Task: estimate the GGA-PBEsol result for tetragonal CoFe2Mn2Ni3 (space group P4mm) (remark: doubtful).
Answer: energy of formation 0.0 eV/atom

In the lab, unstrained La (Fm-3m) shows a volume of 37.03 Å³/atom (diffraction).
Task: estimate the r2SCAN+D3(BJ) result for hcp La (space group P63/mmc) (-2.4% uniaxial strain along [11-20]).
Answer: volume 36 Å³/atom

Q: What does DFT-LDA give for tetragonal CdO2Sn (space group P4mm)?
A: The energy of formation is -1.0 eV/atom.

As measured, unstrained N4Si3 (P31c) has an optical gap of 5.6 eV (powder, diffuse reflectance edge).
Task: estimate the HSE06@PBE result for α-N4Si3 (+4.5% shear, axes [1-100] and [0001]).
Answer: calculated smallest direct gap 6.040 eV

Q: What does GGA-PBEsol give for CrTaO4 (space group Pmn21)?
A: The volume is 12 Å³/atom.

Q: What does r2SCAN meta-GGA give for rhombohedral AuTe2Y (space group R3m) (remark: doubtful)?
A: The density of states within about 0.2 eV of the Fermi level is 0.197 states/eV per atom.

Task: estimate the WC result for orthorhombic MgSeTeZn (space group Pmm2).
Answer: calculated band gap 1.3 eV

Q: What does PET-OMat-S (machine-learned potential) give for trigonal ordered In0.5Ga0.5P (space group P3m1) (ε_[11-20] = +1%, uniaxial)?
A: The volume is 24 Å³/atom.

Q: What does MACE-MPA-0 (machine-learned potential) give for orthorhombic CoMgO2 (space group Pmn21) (remark: not the ground state)?
A: The shear modulus (Hill average) is 47.34 GPa and the Young's modulus (Hill average) is 126.5 GPa.

Q: What does SevenNet-l3i5 (machine-learned potential) give for orthorhombic HfO8SiTi2 (space group Pmmm)?
A: The lowest optical phonon at the zone centre (negative if imaginary) is -174.9 cm⁻¹.

Task: estimate the DFT-LDA result for tetragonal HfO6Sr2Zr (space group P4/mcc).
Answer: volume 13 Å³/atom

Q: What does PET-OMat-S (machine-learned potential) give for orthorhombic GeHf3O8 (space group Cmmm)?
A: The volume is 11 Å³/atom.